Computed values

1. Ag2CdGeS2Te2 [Fmm2]: PET-OMat-S (machine-learned potential) bulk modulus B 44 GPa
2. Hf4InB2P [P-6m2]: PBEsol DOS within ~0.2 eV of E_F 0.507 states/eV per atom, Hill-averaged shear modulus G_H 68.66 GPa, Young's modulus (Voigt–Reuss–Hill average) 174.6 GPa, C11 194.9 GPa, C12 98.40 GPa, C13 77.78 GPa
3. InGaBi2S2 [Cm], under +3.38% shear between [001] and [010]: r²SCAN+D3(BJ) lowest zone-centre optic mode frequency (negative when imaginary) 44.22 cm^-1
4. YScO4 [Cm], +2% (010) biaxial strain, out-of-plane dimension fixed: r2SCAN mean NN distance 1.947 angstrom, shortest bond length from Y to its first coordination sphere 2.239 angstrom, d_max from Y to its first coordination shell 2.409 angstrom
5. Zr3Ru2NiGa3 [P-62m]: PET-OMat-S (machine-learned potential) Hill-averaged shear modulus G_H 55.75 GPa, Young's modulus (Voigt–Reuss–Hill average) 148.0 GPa, C11 205.9 GPa, C12 104.0 GPa, C13 117.9 GPa, C33 195.7 GPa
6. α-tin [Fd-3m], under uniaxial strain of -0.8% in the [001] direction: r2SCAN cell volume per atom 35.3 Å^3/atom; vs experimental value: unstrained Sn (Fd-3m): volume 34.19 Å³/atom (diffraction)
7. wolframite-type nickel tungstate, +3% (100) biaxial strain: PBEsol (remark: not the ground state) lowest zone-centre optic mode frequency (negative when imaginary) 89.15 cm^-1
8. Pd2CuSn4 [R-3m], under 3 GPa pressure: PET-OMAD-S (machine-learned potential) (remark: without LO-TO splitting) highest phonon wavenumber at q = 0 (without LO–TO splitting) 240 cm^-1
9. GaAlB2N4 [Amm2]: OFR2 cell volume per atom 8.3 Å^3/atom
10. Ti2MoWGe4Si4 [C222]: LAK (remark: doubtful: it includes the strain energy of another functional's geometry) enthalpy of formation -0.14 eV per atom
11. Cs2Hg3Hf2S8 [P-1]: PBEsol conduction-band effective mass 0.40 m_0
12. Co3Ga2Ge [Cmmm]: HSE06 lowest zone-centre optic mode frequency (negative when imaginary) 122.4 cm^-1
13. CaNiGe [P4/nmm]: PBEsol+DMFT maximum dynamically screened moment of a d shell in the paramagnetic state 0.075 μB, largest instantaneous d-electron local moment 0.971 μB, effective mass enhancement 1.198
14. Hg2Cd2Se3Te [Pm], +0.75% (100) biaxial strain: PET-OMAD-S+D3(BJ) (machine-learned potential) lowest zone-centre optic mode frequency (negative when imaginary) 10.06 cm^-1
15. BiSb3O6 [Pc]: r²SCAN+D3(BJ) (remark: doubtful: it includes the strain energy of another functional's geometry) enthalpy of formation -1.40 eV per atom
16. Ga3BP4 [P-4m2]: r2SCAN C13 66.55 GPa, C33 185.3 GPa, C44 83.85 GPa, Poisson's ratio (Hill) 0.222, hardness (Vickers, empirical estimate) 10.49 GPa, longitudinal wave speed c_L in a polycrystal 6.981 km/s
17. Pb2Sb2O4BrCl [Amm2], +0.8% uniaxial strain along [001]: BEEF-vdW cell volume per atom 20.8 Å^3/atom
18. NbRuIr [P6_3/mmc]: MACE-MPA-0 (machine-learned potential) lowest zone-centre optic mode frequency (negative when imaginary) 76.29 cm^-1
19. BaSr3Zn4O8 [Pm]: PBEsol relative permittivity ε_r (electronic contribution, averaged over directions) 4.384, mean long-wavelength refractive index 2.094
20. titanium ditelluride [Fd-3m]: BLYP cell volume per atom 31.6 Å^3/atom; vs experimental value: TiTe2 (P-3m1): volume 26.76 Å³/atom (diffraction)
21. mercury(II) hexafluorosilicate [R-3], using the HgGeF6 cell parameters: HSE06 theoretical min. direct gap 5.434 eV
22. GaAl2PAs2 [I-4m2], -1% uniaxial strain along [001]: PBEsol total energy per atom referenced to zero strain 0.529 meV/atom, uniaxial stress σ (positive in tension) -0.736 GPa
23. BaAgZn2Ga [Imm2], under 2 GPa pressure: PET-OMAD-S (machine-learned potential) lowest zone-centre optic mode frequency (negative when imaginary) 47.49 cm^-1
24. YNiGa [P63/mmc]: HSE06 theoretical band gap 0.00 eV
25. VMn2Cd [Cmmm]: r2SCAN (remark: doubtful) magnetization M 1.23 Bohr magnetons per atom
26. BaGeN2 [P4/nmm]: SevenNet-0 (machine-learned potential) lowest zone-centre optic mode frequency (negative when imaginary) 73.93 cm^-1
27. YHAt2 [P6_3/mmc]: HSE06+D3 theoretical band gap 3.27 eV
28. Ti4ZrN4 [I4/m]: HSEsol cell volume per atom 10.7 Å^3/atom
29. HfSn2GeO8 [Pmmm]: r2SCAN (remark: without LO-TO splitting) highest phonon wavenumber at q = 0 (without LO–TO splitting) 843 cm^-1
30. TaMoRh6 [P-6m2]: SevenNet-0 (machine-learned potential) cell volume per atom 14.7 Å^3/atom
31. Cd4MgSe2Te3 [Imm2]: BEEF-vdW enthalpy of formation -0.60 eV per atom
32. MgSnTe [F-43m], using the MgPtTe cell parameters: r2SCAN DOS within ~0.2 eV of E_F 0.444 states/eV per atom, Fermi velocity averaged over the Fermi surface 8.366 10⁵ m/s, directionally averaged bare plasma frequency 6.826 eV, orientation-averaged ρλ product 10.39 10⁻¹⁶ Ω m²